Crystal, Space group, System, Theory, Remark, Result, observed
C5H10N10S2, "P-1, no. 2", -, LDA, doubtful: it includes the strain energy of another functional's geometry, ΔH_f 0.03 eV atom⁻¹, -
tetragonal CaTiO3, I4/mcm, +0.75% shear strain between [100] and [001], r²SCAN0, -, computed electronic band gap 4.89 eV, unstrained CaTiO3 (Pnma): band gap 3.4 eV
VAg3, Pm-3m, -, r2SCAN, -, stiffness matrix element C12 89.52 GPa; stiffness matrix element C44 49.01 GPa; largest local magnetic moment (spin contribution) 2.798 Bohr magnetons; polycrystalline Poisson's ratio ν (Hill average) 0.364; polycrystalline longitudinal elastic wave velocity v_l 3.919 km/s; transverse sound velocity v_t of the polycrystalline aggregate 1.812 km/s, -
Rh3Al3Si, "R-3m, no. 166", -, PET-OMat-S (machine-learned potential), without LO-TO splitting, ω_max(Γ) 372 cm^-1, -
CsRbSn2O3, "R-3m, no. 166", -, PBEsol, -, θ_D^el 227.6 K, -
TaCuAgAl, "F-43m, no. 216", -, MACE-MPA-0 (machine-learned potential), -, minimum optical phonon frequency ω_min at the Γ point (imaginary modes negative) 116.0 cm^-1, -
Co3Ni2Si5, "P4/mmm, no. 123", -, r²SCAN+rVV10, -, V/N 10.6 Å³/atom, -
In3Ga3P5As, "P3m1, no. 156", uniaxial strain ∥ [1-100]: +1%, HSE06@PBE, -, "computed direct gap E_g,dir 1.262 eV", -
C10H6Cl2N2S2, P-1, at 3 GPa, DD-r²SCANH, -, computed electronic band gap 3.86 eV, -
AuCl3 (gold trichloride), "P21/c, no. 14", under 8 GPa, rev-vdW-DF2, -, V/N 20.0 Å³/atom, AuCl3 (P21/c) at ambient pressure: volume 26.81 Å³/atom (diffraction)
Fe3GaGe2, "P6/mmm, no. 191", -, PET-OMat-S (machine-learned potential), -, bulk modulus B 127 GPa, -
RhTeBr, "P3m1, no. 156", -, vdW-DF, -, V/N 28.3 Å³/atom, -
NaCuCoTeSe, P3m1, -, PBEsol, -, ΔH_f -0.24 eV atom⁻¹, -
Li2SrGeSe4, "I-42m, no. 121", under 1.5 GPa, GAM, -, lowest photon energy hν with α ≥ 10 μm⁻¹ 3.037 eV; reflectivity at 589 nm 22.04 %; RI at 589 nm 2.770; Im(ñ) at 589 nm 0.011; RI at 193 nm 2.007; Im(ñ) at 193 nm 1.999, -
SiPd2, "I4/mmm, no. 139", -, PBEsol, -, density ρ 9.674 g/cm3; average nearest-neighbor distance ⟨d_NN⟩ 2.494 Å; unit cell dimension a 2.943 Å; c-axis length 9.552 Å; mean distance between the silicon site and the 12 closest atoms 2.644 Å, "SiPd2 (hexagonal): density 9.462 g/cm³ (large cell with 96 formula units, X-ray density)"
LuZrFeGe2, "C2/m, no. 12", -, WC, doubtful: it includes the strain energy of another functional's geometry, ΔH_f -0.69 eV atom⁻¹, -
Kr (krypton), "Im-3m, no. 229", -, LDA, -, V/N 38.6 Å³/atom, -
ZrCd3, "Pm-3m, no. 221", -, LAK, -, ΔH_f -0.06 eV atom⁻¹, -
Y2Ni2O7, "Fd-3m, no. 227", -, BEEF-vdW, -, polycrystalline Poisson's ratio ν (Hill average) 0.268; polycrystalline longitudinal elastic wave velocity v_l 7.458 km/s; transverse sound velocity v_t of the polycrystalline aggregate 4.197 km/s; θ_D^el 620.7 K, -
BaZrN2, P4/nmm, +1.5% uniaxial strain along [001], HSE06, -, "computed direct gap E_g,dir 2.154 eV; directionally averaged hole effective mass (harmonic mean) 0.531 mₑ; strain energy per atom 1.141 meV atom⁻¹; tension-positive uniaxial stress 1.387 GPa", "unstrained BaZrN2 (P4/nmm): smallest direct gap 1.99 eV (298 K, diffuse reflectance)"
Pb3MgSe4, R-3m, -, TASK, -, directionally averaged hole effective mass (harmonic mean) 0.204 mₑ, -
Li2ZnGeSe4, Pmn21, -, GW (G₀W₀@r²SCAN), -, computed electronic band gap 2.90 eV, "Li2ZnGeSe4 (monoclinic, Pc): band gap 2.5 eV (approximate value)"
Pt2Al3, "P-3m1, no. 164", uniaxial strain ∥ [11-20]: +2%, r2SCAN, -, mean strain normal to the load axis -0.530 %, -
Na2AlH5, "P4/mmm, no. 123", -, r²SCAN+rVV10, -, V/N 11.8 Å³/atom, -